| Formula | Space group | Case | Functional | Result | observed |
|---|---|---|---|---|---|
| LiKO | I4/mmm | - | HSEsol | calculated minimum direct energy gap 2.812 eV | - |
| Zr4Al2SbP | Pm | +1.5% biaxial strain in the (001) plane | DFT-PBE | volume per atom 20.2 Å³ per atom | - |
| WNb | R$\bar{3}$m | - | DFT-PBEsol | average DOS within approximately ±0.2 eV of the Fermi level 0.881 states/eV per atom | - |
| MoHfN$_2$ | C2/m | - | PET-OMAD-S (machine-learned potential) | bulk modulus B$_0$ 281 GPa | - |
| SrMgTi2O6 | I4mm | - | DFT-PBE | lowest Γ-point phonon frequency excluding acoustic modes (imaginary reported as negative) -67.77 cm⁻¹; one-third of the trace of the high-frequency dielectric tensor 4.300; isotropically averaged refractive index n(λ → ∞) 2.074; Δn (n$_e$ − n$_o$) -0.124 | - |
| CuScS$_2$ | P3m1 | -1.6% uniaxial deformation along [0001] | PBEsol0 | calculated minimum direct energy gap 3.327 eV | unstrained CuScS2 (P3m1): smallest direct gap 2.3 eV (optical absorption) |
| WLa$_2$O$_6$ | I$\bar{4}$2m | - | DFT-PBEsol | volume per atom 16.3 Å³ per atom | WLa2O6 (Pmn21): volume 15.04 Å³/atom (298 K, diffraction) |
| BaZnF$_4$ (barium zinc fluoride) | Cmc2$_1$ | +0.5% uniaxial deformation along [100] | DFT (r2SCAN) | lattice parameter a 4.234 Å; cell length b 14.48 Å; c-axis length 5.801 Å; ρ 5.205 g/cm³; average nearest-neighbor distance 2.108 Å; shortest center-to-vertex distance in the Ba coordination polyhedron 2.641 Å | BaZnF4 (Cmc21): a = 4.191, b = 14.513, c = 5.836 Å (10 K, diffraction, on the paper's own axes) |
| TaWSe$_3$Te | P3m1 | -1.6% uniaxial deformation along [11$\bar{2}$0] | DFT (LDA) | average DOS within approximately ±0.2 eV of the Fermi level 0.674 states/eV per atom; E$_{strain}$ 2.329 meV per atom; stress along the uniaxial loading direction (positive for tension) -1.722 GPa | - |
| InGaPAs | R3m | -1% biaxial strain in the (0001) plane | PET-OMat-S (machine-learned potential) | volume per atom 24.7 Å³ per atom | - |
| orthorhombic lanthanum dititanate | Cmc2$_1$ | - | DFT (LDA) | direction-averaged hole mass m$_h$ (harmonic mean) 3.651 m0 | - |
| CoCuSi2 | Pmc21 | +0.75% biaxial strain in the (001) plane | DFT-PBE | average DOS within approximately ±0.2 eV of the Fermi level 0.309 states/eV per atom | - |